Computed values

Formula; Space group; Method; Remark; Result; measured
NdCrTeO6; P-31c; r2SCAN+U; 4f levels left out; calculated least direct gap 3.29 eV; -
Ba₄MgSi₂N₆; Fddd, orthorhombic; DFT-HSE06; -; calculated least direct gap 2.71 eV; -
PtThTe2; P3m1; DFT-HSE06; -; "calculated least direct gap 1.42 eV; calculated band gap with spin-orbit coupling 0.58 eV"; -
Na₂TlBi; Pmmn, orthorhombic; r2SCAN+rVV10; -; calculated least direct gap 0.59 eV; -
realgar (As₄S₄); P2₁/c, monoclinic; DFT-HSE06; -; calculated least direct gap 2.68 eV; -
NaPF₆; Fm3̄m, cubic; DFT-HSE06; -; calculated least direct gap 9.89 eV; -
Al₂Si₂O₅(OH)₄; P1, triclinic; DFT-HSE06; -; calculated least direct gap 7.17 eV; -
Fe5Cr(PO4)6; R3; r2SCAN+U; -; calculated least direct gap 1.33 eV; -
pyroxene CaMnGe₂O₆; -; r2SCAN+U; -; calculated least direct gap 2.21 eV; -
zinc-blende BePo; F4̄3m, cubic; DFT-HSE06; -; calculated least direct gap 2.46 eV; -
Bi₄GeTe₇; P3̄m1, trigonal; DFT-HSE06; -; calculated least direct gap 0.95 eV; band gap = 0.17 eV (layered, alternating Bi2Te3 quintuple and GeBi2Te4 septuple layers, PbBi4Te7 type, single crystal, 23 K, ARPES)
Mg₃Sb₂; P3̄m1, trigonal; DFT-HSE06; -; calculated least direct gap 1.78 eV; -
K₂SiTe₄; P2₁/c, monoclinic; HSEsol; -; "calculated least direct gap 2.26 eV; density 4.05 g/cm³; energy above competing phases -11 meV/atom"; -
KInSe₂; I4/mcm, tetragonal; DFT-HSE06; -; calculated least direct gap 2.72 eV; KInSe2 (C2/c): optical gap = 2.71 eV (at an unstated temperature, from a Tauc plot of absorption, on a film)
CrOF; Pmn21; r2SCAN+U+rVV10; -; calculated least direct gap 2.42 eV; -
LiSnF5; C2/c; DFT-HSE06; -; calculated least direct gap 7.26 eV; -
Mg₂Cd₂TeSe₃; C2, monoclinic; DFT-HSE06; -; "calculated least direct gap 2.39 eV; calculated band gap with spin-orbit coupling 2.22 eV"; -
BaB2S4; Cc; DFT-HSE06; -; calculated least direct gap 3.69 eV; -
Cu₂CdSiTe₂S₂; Fmm2, orthorhombic; DFT-HSE06; -; "calculated least direct gap 1.26 eV; calculated band gap with spin-orbit coupling 1.14 eV"; -
BaIn₄Se₇; Pmn2₁, orthorhombic; DFT-HSE06; -; "calculated least direct gap 2.21 eV; density 5.01 g/cm³; energy above competing phases 36 meV/atom"; -
Sr₅P₂O₂; P4/mmm, tetragonal; DFT-HSE06; -; calculated least direct gap 1.79 eV; -
perovskite YRuO₃; -; DFT-HSE06; -; calculated least direct gap 1.83 eV; band gap = 0.07 eV (temperature dependence of resistivity)
Na₂CaI₄; Cmmm, orthorhombic; DFT-HSE06; -; calculated least direct gap 4.96 eV; -
wolframite NiWO₄; -; DFT-HSE06; -; calculated least direct gap 4.06 eV; NiWO4 (P2/c): smallest direct gap = 3.0 eV (nanostructure, UV-Vis-NIR absorbance)